{"compound": "cubic perovskite cesium magnesium fluoride", "method": "DFT (PBE)", "volume [Å³/atom]": 16}
{"compound": "Zn₂AsI", "space_group": "No. 160", "system": "at 2 GPa", "method": "HSE06@PBE", "calculated band gap [eV]": 1.2}
{"compound": "CoCuInAl", "space_group": "No. 99", "method": "DFT (r2SCAN)", "magnetic moment [μB/atom]": 0.2}
{"compound": "ordered Ti₀.₅Hf₀.₅Si₀.₅Ge₀.₅", "space_group": "No. 47", "method": "DFT (PBEsol)", "density [g/cm³]": 8.298, "mean distance to the nearest neighbour [Å]": 2.630, "lattice constant a [Å]": 3.767, "lattice constant b [Å]": 4.616, "lattice constant c [Å]": 7.528, "mean distance from the Hf site to its 12 nearest neighbours [Å]": 2.916}
{"compound": "InGa₂As₂Sb", "space_group": "No. 44", "method": "DFT (PBEsol)", "remark": "doubtful", "elastic Debye temperature [K]": 267.4}
{"compound": "PbZrO₃ (lead zirconate)", "space_group": "No. 62", "method": "DFT (PBEsol)", "lattice constant a [Å]": 5.828, "lattice constant b [Å]": 8.219, "lattice constant c [Å]": 5.809, "density [g/cm³]": 8.270, "mean distance to the nearest neighbour [Å]": 2.184, "measured": "PbZrO3 (Pbam): density = 8.3 g/cm³"}
{"compound": "Y₂MnSe₄", "space_group": "No. 156", "system": "at 1.5 GPa", "method": "PW91", "magnetic moment [μB/atom]": 0.7}
{"compound": "CoCl₂ (cobalt chloride)", "system": "2D slab, +1.5% uniaxial strain along a shortest lattice vector, other dimensions held", "method": "SevenNet-0 (machine-learned potential)", "remark": "without LO-TO splitting", "highest zone-center phonon [cm-1]": 227}
{"compound": "V2MoSe6", "space_group": "P42/mnm", "method": "LDA+U", "calculated band gap [eV]": 0.0}
{"compound": "InAl2Sb3", "space_group": "P3m1", "method": "DFT (PBEsol)", "density [g/cm³]": 4.765, "mean distance to the nearest neighbour [Å]": 2.691, "lattice constant a [Å]": 4.444, "lattice constant c [Å]": 10.88, "mean distance from the Sb site to its 4 nearest neighbours [Å]": 2.722}
{"compound": "Al4PAs3", "space_group": "Cm", "system": "-2.25% biaxial strain in the (001) plane, other dimensions held", "method": "DFT (PBEsol)", "remark": "without LO-TO splitting", "highest zone-center phonon [cm-1]": 430}
{"compound": "hcp lanthanum", "system": "-0.8% biaxial strain in the (0001) plane", "method": "BLYP", "volume [Å³/atom]": 40, "measured": "unstrained La (Fm-3m): volume = 37.13 Å³/atom (diffraction)"}